crystal, symmetry, case, theory, remark, result, expt.
InTe, C2/m, +1.5% biaxial strain in the (001) plane, PBE+D3, doubtful: it relaxed to a cell whose proportions differ from the given one's by over 8%, E(ε) − E(0) 2.164 meV/atom; mean in-plane stress (negative in compression) 0.694 GPa, -
CaPb2, P63/mmc, -, PBEsol, -, mean atomic volume 30.9 A^3/atom, -
cubic perovskite potassium tin iodide, -, at 1.5 GPa, PBE, -, mean atomic volume 45.4 A^3/atom, -
PtSi (platinum silicide), P213, -, PET-MAD-S 1.6 (machine-learned potential), -, mean atomic volume 14.9 A^3/atom, PtSi (Pnma): volume = 14.79 Å³/atom (diffraction)
Ga2SiTe, P3m1, -1% biaxial strain in the (0001) plane, HSE06, -, calculated Eg (direct) 0.291 eV, -
WMoS2Se2, P-6m2, -, GFN1-xTB (tight binding), -, calculated band gap Eg 1.35 eV, "WMoS2Se2 (alloy, P63/mmc): optical gap = 1.74 eV (nanostructure, UV-Vis absorbance)"
SnLa2TiO6, R-3, -, PBE+U, -, calculated band gap Eg 1.53 eV, -
Ba6TiSiO10, I-42m, -, PBE, doubtful, hole eff. mass (directional harmonic avg.) 1.145 m0, -